{"formula": "Ga₂Al₄N₃As₃", "sg": "Cm, No. 8", "xc": "PBEsol", "formation energy per atom [eV/atom]": -0.47}
{"formula": "delafossite CuGaO2", "sg": "R-3m", "case": "+1% biaxial strain in the (10-10) plane, other dimensions held", "experimental value": "unstrained CuGaO2 (rhombohedral delafossite, R-3m): highest zone-centre phonon = 729 cm⁻¹ (Raman spectroscopy)", "xc": "HSE06", "remark": "without LO-TO splitting", "top zone-centre optical mode [cm^-1]": 705}
{"formula": "tetrataenite (NiFe)", "case": "sheared by +3.6% between the [001] and [100] axes", "xc": "MACE-MPA-0 (machine-learned potential)", "E(ε) − E(0) [meV per atom]": 5.298, "shearing stress (τ) [GPa]": 4.144}
{"formula": "L12-ordered CoPt₃", "case": "+3% equibiaxial strain in (001), other strain components zero", "xc": "MEAM (force field)", "frequency of the lowest Γ-point optical mode (negative values denote imaginary frequencies) [cm^-1]": 103.4}
{"formula": "AlIn₂P₃", "sg": "P6₃22, No. 182", "xc": "PBEsol", "mean atomic volume [Å³ per atom]": 19.2}
{"formula": "LuMnNO", "sg": "P4/mmm, No. 123", "xc": "PET-OMat-S (machine-learned potential)", "remark": "not the ground state; without LO-TO splitting", "top zone-centre optical mode [cm^-1]": 474}
{"formula": "In₃Se₂S₂", "sg": "C2/m, No. 12", "xc": "HSE06", "average DOS within approximately ±0.2 eV of the Fermi level [states/eV per atom]": 0.176, "isotropic shear modulus μ (Hill approximation) [GPa]": 28.60, "polycrystalline Young's modulus (Hill) [GPa]": 71.22, "VRH Poisson's ratio": 0.245, "vL (polycrystal) [km s⁻¹]": 3.888, "polycrystalline transverse sound velocity [km s⁻¹]": 2.259}
{"formula": "CdTi5", "sg": "P-6m2", "case": "at 10 GPa", "xc": "HSE06", "calculated band gap Eg [eV]": 0.00}
{"formula": "Ba₅SrS₂Se₄", "sg": "C2/m, No. 12", "xc": "r2SCAN", "mean atomic volume [Å³ per atom]": 34.5}
{"formula": "InAl2N3", "sg": "Imm2", "xc": "r2SCAN", "mean atomic volume [Å³ per atom]": 11.9}
{"formula": "AuAlS₂", "sg": "I4̄2d, No. 122", "xc": "r2SCAN", "density ρ [g/cc]": 5.742, "mean NN distance [angstrom]": 2.327, "a-axis lattice constant [angstrom]": 5.621, "lattice constant c [angstrom]": 10.54, "average Au-site bond length (4 nearest neighbors) [angstrom]": 2.520}
{"formula": "Ru₂CuAl₃", "sg": "Cmmm, No. 65", "xc": "PBEsol", "average DOS within approximately ±0.2 eV of the Fermi level [states/eV per atom]": 0.317, "isotropic shear modulus μ (Hill approximation) [GPa]": 103.6, "polycrystalline Young's modulus (Hill) [GPa]": 262.6, "VRH Poisson's ratio": 0.268, "vL (polycrystal) [km s⁻¹]": 6.662, "polycrystalline transverse sound velocity [km s⁻¹]": 3.752}